Within HSE06, the Pd-Ni-Cu-Sn compound Pd4NiCuSn2 in Pmmm, #47 is found to have a calculated bandgap energy of 0.0 eV.
Rb4MoS4 in P-43m was studied in r²SCAN, where its softest optical mode frequency at q = 0 (negative if unstable) equals 36.08 cm^-1.
Within SevenNet-l3i5 (machine-learned potential), the Mn-Ru-Al compound MnRu2Al3 in P4/mmm, #123 is found to have an elastic stiffness c44 of 46.46 GPa, a Voigt-Reuss-Hill Poisson ratio ν_VRH of 0.305, a longitudinal wave speed c_L in a polycrystal of 5.279 km/s, a transverse sound velocity v_t of the polycrystalline aggregate of 2.796 km/s and a θ_D^el of 387.5 K.
Within GGA-PBEsol, PbCd5S6 (lead cadmium sulfide) in P3m1, #156 is found to have a lattice constant a of 4.150 Å, a unit cell dimension c of 21.10 Å, a crystallographic density D_x of 5.073 g cm⁻³ and a mean distance to the closest neighbouring atom of 2.549 Å.
Within SCAN+rVV10, t-Se (+3% shear deformation between [11-20] and [0001]) (remark: doubtful: it relaxed to a cell whose proportions differ from the given one's by over 8%) is found to have a photon energy at which the absorption coefficient reaches 10 μm⁻¹ of 1.618 eV, an optical reflectivity at a wavelength of 589 nm of 34.76 %, a refractive index at a wavelength of 589 nm of 3.768, an extinction coefficient κ (λ = 589 nm) of 0.606, a refractive index at a wavelength of 193 nm of 1.645 and an extinction coefficient κ (λ = 193 nm) of 1.272. Experimentally, unstrained Se (hexagonal, P3121) has a refractive index of 2.5 (in the basal plane, absorption-edge study).
Within GGA-PBEsol, Pb2Cd3SeTe4 in Cm is found to have a hole effective mass (harmonic mean over directions) of 0.751 m_e.
Within GGA-PBEsol, CuAl3P2Te2 in P-4m2, #115 is found to have an elastic stiffness c33 of 98.04 GPa, an elastic stiffness c44 of 41.29 GPa, a Voigt-Reuss-Hill Poisson ratio ν_VRH of 0.302, a longitudinal wave speed c_L in a polycrystal of 5.317 km/s, a transverse sound velocity v_t of the polycrystalline aggregate of 2.830 km/s and a θ_D^el of 328.8 K.
delafossite CuGaO2 was studied in TASK, where its calculated bandgap energy equals 1.8 eV. In experiments on CuGaO2 (R-3m), the band gap is 2.55 eV (powder, optical absorption).